[LDA] stannite CoCu₂SiS₄ (remark: not the ground state): density of states within about 0.2 eV of the Fermi level = 0.532 states/eV per atom, spin polarisation near the Fermi level = -60.10 %, largest spin moment on one atom = 2.024 μB
[HSE06+D3(BJ)] Mo₂ZrO₈ (#12), +1.12% [100]/[010] shear strain (remark: without LO-TO splitting): top optical phonon = 1045 cm⁻¹
[HSE06+BSE] NbYO₄ (#141): binding energy of the lowest direct exciton = 0.832 eV, energy of the lowest bright exciton = 5.032 eV, refractive index at 589 nm with excitons = 2.053
[r²SCAN] InS (#58), (001) biaxial strain, ε = +0.8%: lattice constant a = 4.754 Å, lattice constant b = 10.74 Å, lattice constant c = 3.952 Å, density = 4.837 g/cm³, mean distance to the nearest neighbour = 2.534 Å, shortest distance from S to its first shell of neighbours = 2.534 Å [measured: InS (Pnnm): a = 4.443, b = 10.642, c = 3.94 Å (diffraction, on the paper's own axes); unstrained InS (orthorhombic, Pnnm): density 5.2 g/cm³ (298 K)]
[vdW-DF-cx] NaGeSb (#186), (0001) biaxial strain, ε = -1%: energy relative to the unstrained cell = 1.372 meV/atom, mean in-plane stress, positive in tension = -0.761 GPa
[r²SCAN] Al₂Ga₂InP₅ (#44): hole mass (harmonic mean over directions) = 0.320 m_e, shear modulus (Hill average) = 50.03 GPa, Young's modulus (Hill average) = 125.5 GPa, Poisson's ratio (Hill average) = 0.254, Vickers hardness (empirical estimate) = 7.555 GPa
[DD-RSH-CAM+SOC] Ba2Cu3AgO4 (C2/m), -2% uniaxial strain along [010]: computed band gap = 3.74 eV
[r²SCAN] In3AlAs4 (Amm2): computed band gap = 0.57 eV
[GGA-PBEsol] HfTi5C3N3 (P4mm): lowest optical phonon at the zone centre (negative if imaginary) = 113.3 cm⁻¹, resistivity from phonons at 300 K (in the basal plane) = 25.03 μΩ cm, resistivity from phonons at 300 K (along c) = 18.00 μΩ cm, electron-phonon coupling constant λ = 0.585, electrons' mean free path at 300 K = 4.934 nm
[r²SCAN] In₂Pd₃Ni (#164), constrained to the NiCu₃In₂ lattice (remark: without LO-TO splitting): top optical phonon = 246 cm⁻¹
[HSE] Heusler InAu₂Zr (#225): density of states within about 0.2 eV of the Fermi level = 0.278 states/eV per atom
[MS0] BaGe3Si (I4mm): density of states within about 0.2 eV of the Fermi level = 0.377 states/eV per atom
[PET-MAD-S 1.6 (machine-learned potential)] B₇P₂Bi₃Sb₂ (#160): elastic constant C44 = 72.87 GPa, Poisson's ratio (Hill average) = 0.184, longitudinal speed of sound in a polycrystal = 5.486 km/s, transverse speed of sound in a polycrystal = 3.413 km/s, elastic Debye temperature = 434.0 K
[LDA] Be₂GeTiP₄ (#82) (remark: doubtful: it includes the strain energy of another functional's geometry): energy of formation = -0.26 eV per atom
[optB88-vdW] BiYO₂I₂ (#99) (remark: without LO-TO splitting): top optical phonon = 454 cm⁻¹
[mBEEF] Ga₂LiNaTe₄ (#82): mean electron mass = 0.32 electron masses